Simulation summary

With TPSS, we obtain for Mo (Fm-3m) (remark: doubtful: the cell is unstable against strain in DFT) a C11 of 120.7 GPa, a C12 of 318.9 GPa and a C44 of -2.77 GPa.

Calculations on cubic Mo3Ti (Pm-3n) with PET-OMat-S (machine-learned potential) yield a shear modulus (VRH average) of 88.70 GPa, a Hill-averaged Young's modulus of 232.4 GPa, a C11 of 384.0 GPa, a C12 of 113.6 GPa, a C44 of 66.46 GPa and a Voigt-Reuss-Hill Poisson ratio ν_VRH of 0.310.

With SevenNet-l3i5 (machine-learned potential), we obtain for orthorhombic HfZr2TiN4 (Pmm2) (Pmm2 atomic arrangement with 46% mixed pairs) a cell volume per atom of 11.5 Å³/atom.

Calculations on tetragonal K2PtBr4 (P4/mmm) with DFT (PBE) yield a cell volume per atom of 36.0 Å³/atom.

Calculations on orthorhombic HgMg2SeTe2 (Imm2) with DFT (PBEsol) yield a computed minimum direct band gap of 0.941 eV.

With DFT (PBEsol), we obtain for monoclinic Pb2SSe (P2/m) ((010) in-plane biaxial strain of +1%) (remark: doubtful: the gap is so narrow that the bands may be crossed or inverted) a computed minimum direct band gap of 0.184 eV. In the lab, unstrained PbS0.5Se0.5 (alloy, Fm-3m) shows a band gap of 0.33 eV (300 K).

With DFT (PBEsol), we obtain for a sheet of TiVO4 (-0.8% in-plane biaxial strain) a density of states within about 0.2 eV of the Fermi energy of 0.547 states/eV per atom, a spin polarization near the Fermi level of 99.75 %, a maximum atom-resolved spin moment of 0.742 μB, a ΔE vs. the undeformed cell of 1.968 meV per atom and an average in-plane stress (tensile positive) of -1.524 N/m.

Calculations on rhombohedral CuZnGe2O6 (R3) with DFT (PBE) yield a cell volume per atom of 10.0 Å³/atom.

With r2SCAN+rVV10, we obtain for orthorhombic WMo3S8 (Imm2) ((010) in-plane biaxial strain of +1%) a directional harmonic mean hole mass ⟨1/mh*⟩⁻¹ of 0.630 m_0.

With HSE03, we obtain for CuAu-ordered GaAlN2 (P-4m2) a computed bandgap of 3.94 eV.

With WC, we obtain for orthorhombic In2AlN3 (Immm) a computed minimum direct band gap of 1.098 eV.

Calculations on hexagonal Cu4Ga2O7 (P63/mmc) with DFT (r2SCAN) yield a magnetic moment per atom of 0.31 μB/atom.

Calculations on rhombohedral Li4CaMgSi2 (R3m) with DFT (PBEsol) yield a cell volume per atom of 18.3 Å³/atom.

With GLLB-SC, we obtain for monoclinic GeSiN2O (Cc) ((001) in-plane biaxial strain of +3%) a directional harmonic mean hole mass ⟨1/mh*⟩⁻¹ of 2.683 m_0.

With PET-MAD-S 1.6+D3(BJ) (machine-learned potential), we obtain for ScInN2 (R-3m) a ΔEf of -1.16 eV per atom.

With DFT (PBEsol), we obtain for monoclinic Bi2RuCoO6 (C2/m) (at 3 GPa) (remark: doubtful) a magnetic moment per atom of 0.07 μB/atom.